1. GaHg2AgS4 in I-42m: r2SCAN+rVV10 formation energy -0.41 eV/atom
2. ScMn2B2 in I4/mmm, (114) surface: r²SCAN surface energy 2.58 J/m2
3. AgKSe in Cmcm, spin-restricted: r2SCAN+rVV10 volume 28.2 Å³/atom; vs experiment: AgKSe (P4/nmm): volume = 25.84 Å³/atom (diffraction)
4. beta-CrAsO4: r2SCAN+rVV10 bulk modulus 112 GPa
5. AgY4Te in P21/m: r2SCAN+rVV10 shear modulus 28 GPa, Young's modulus 72 GPa
6. SnHgSbAs in Cc: r2SCAN+rVV10 volume 31.1 Å³/atom
7. Y8P3S4 in C2/m: r²SCAN volume 23.0 Å³/atom
8. Ag2FeSnSe4 in I-4, (213) surface: r²SCAN (remark: may be polar) surface energy 0.36 J/m2
9. K2HgGeTe4 in I-42m: r2SCAN+rVV10 energy of the cheapest swap of two unlike atoms 0.50 eV
10. ZnCo2Si in Fm-3m: GGA-PBEsol formation energy -0.40 eV/atom
11. Ac4GeTe3 in Cmmm: LDA volume 34.9 Å³/atom
12. SrRh2 in Fd-3m: r²SCAN bulk modulus 118 GPa
13. Pt2CuSn4 in R-3m, (10-11) surface: r2SCAN+rVV10 work function 4.57 eV
14. ZnGeF6 in Fm-3m: r²SCAN bulk modulus 100 GPa
15. ErBiO3 in R3c, (11-20) surface: r²SCAN (remark: perhaps lowered by a distortion) surface energy 0.95 J/m2
16. ordered Cd0.25Zn0.75Se in P-43m: r2SCAN+rVV10 density 5.43 g/cm³, energy above competing phases 13 meV/atom, cohesive energy 2.93 eV/atom
17. TbAsO4(1 0 0) slab in I41/amd: r²SCAN (remark: 4f levels left out) ionization energy 7.77 eV
18. Sn2O3 in R-3: r²SCAN binding energy of a hydrogen-like acceptor 196.1 meV, orbital radius of a hydrogen-like acceptor 4.4 Å, static permittivity that screens a point charge 8.5
19. Co4Mn3Ge(1 1 4) slab in I4/mmm: RPBE adsorption energy of H by RPBE -0.68 eV
20. Al2Mg2S5 in P-3m1: r2SCAN+U, scaled to measurement energy of Mn²⁺'s emission from r2SCAN+U 1.70 eV
21. IrNiO4 in P2/c: r²SCAN (remark: the magnetic order is undecided) net magnetic moment 0.00 μB/atom
22. Sr2BeO3 in Cmce: r²SCAN formation energy -2.97 eV/atom
23. AuB26N27 in Cm: HSE calculated band gap 1.90 eV
24. Ga2Pd3Ba in P6/mmm, neutral vacant palladium site (Va_{Pd}): r2SCAN with the RPA's correction energy of a vacancy of Pd with the RPA's correction 1.93 eV